DFT results

Within PBEsol, a two-dimensional structure of AsSbSeTe2 is found to have a formation energy of -0.1 eV/atom. ZrGeO4 [P21] was studied in LDA, where its formation energy equals -2.9 eV/atom. Within r2SCAN, TiWAl6 [Cmmm] is found to have a formation energy of -0.3 eV/atom. Within SevenNet-l3i5 (machine-learned potential), Pb2ZrTiO6 [Pmm2] is found to have a formation energy of -2.4 eV/atom. Mn3PdN [P-4m2] was studied in PBEsol (remark: doubtful: it includes the strain energy of another functional's geometry), where its formation energy equals -0.3 eV/atom. Within rVV10, Sn2TiMo2S10 [P-3m1] is found to have a formation energy of -0.7 eV/atom. Ge5Si7 [P3m1] was studied in PET-OMAD-S (machine-learned potential), where its formation energy equals 0.0 eV/atom. Cu3In2AlO6 [C2/m] was studied in SevenNet-0 (machine-learned potential), where its formation energy equals -1.4 eV/atom. GaAlO3 [R3] was studied in PBEsol (remark: doubtful: it includes the strain energy of another functional's geometry), where its formation energy equals -2.5 eV/atom. ordered Hf0.5Ti0.5N [P-6m2] was studied in rSCAN (remark: doubtful: it includes the strain energy of another functional's geometry), where its formation energy equals -1.9 eV/atom. Within r2SCAN, CsAsF6 [R-3] is found to have a formation energy of -2.7 eV/atom. Within PBE, Cd6SSe2Te3 [C2] is found to have a formation energy of -0.4 eV/atom. Within PBE, Sn3N4 [P31c] (remark: doubtful: it includes the strain energy of another functional's geometry) is found to have a formation energy of 0.3 eV/atom. Within r2SCAN+rVV10, ordered NbS1.5Te0.5 [P3m1] is found to have a formation energy of -1.1 eV/atom. SrCdAlSi2 [P3m1] was studied in PBE, where its formation energy equals -0.1 eV/atom. Within r2SCAN, a two-dimensional structure of ReMoSe4 (remark: doubtful: it includes the strain energy of another functional's geometry) is found to have a formation energy of -0.4 eV/atom. Within PBEsol, InGaSbAs [P3m1] is found to have a formation energy of -0.1 eV/atom. Within PET-OMAD-S (machine-learned potential), HfTi3Si3Ge [Pm] is found to have a formation energy of -0.8 eV/atom. WN [P6_3/mmc] was studied in MACE-MPA-0 (machine-learned potential), where its formation energy equals -0.2 eV/atom. Experimentally, WN (δ, WC-type, P-6m2) has a formation enthalpy of -24.5 kJ/mol (298 K). HfTiNbN3 [Cmcm] was studied in MACE-MPA-0 (machine-learned potential), where its formation energy equals -1.5 eV/atom. Ga2PAs [Pmn21] was studied in PET-OMat-S+D3(BJ) (machine-learned potential), where its formation energy equals -0.3 eV/atom. Within r2SCAN+rVV10, ordered W0.5Mo0.5Si2 [P4/mmm] is found to have a formation energy of -0.4 eV/atom. Within r2SCAN, In2Ga2AsSb3 [R3m] (remark: doubtful: it includes the strain energy of another functional's geometry) is found to have a formation energy of -0.3 eV/atom. NbMoN2 [P-3m1] was studied in PBEsol (remark: doubtful: it includes the strain energy of another functional's geometry), where its formation energy equals -1.0 eV/atom. WReS3Se [P3m1] was studied in PBE+D3(BJ), where its formation energy equals -0.6 eV/atom. ZnVO3 [Cmcm] was studied in PBEsol, where its formation energy equals -2.0 eV/atom. C15 ZrCo2 was studied in SCAN (remark: doubtful: it includes the strain energy of another functional's geometry), where its formation energy equals -0.2 eV/atom. In experiments on it, the formation enthalpy is -107 kJ/mol (298 K, direct synthesis calorimetry). ScH2F [P4/mmm] was studied in PBEsol, where its formation energy equals -1.4 eV/atom. Within LDA, KLaZr2O6 [Imm2] (remark: doubtful: it includes the strain energy of another functional's geometry) is found to have a formation energy of -3.5 eV/atom. Within PBE+D3(BJ), HfNbSn2Te8 [Cm] is found to have a formation energy of -0.3 eV/atom. SnWSe4 [P2/m] was studied in LDA (remark: doubtful: it includes the strain energy of another functional's geometry), where its formation energy equals -0.3 eV/atom. Within PET-OMat-S (machine-learned potential), AgCu2N [P4/mmm] is found to have a formation energy of 0.3 eV/atom.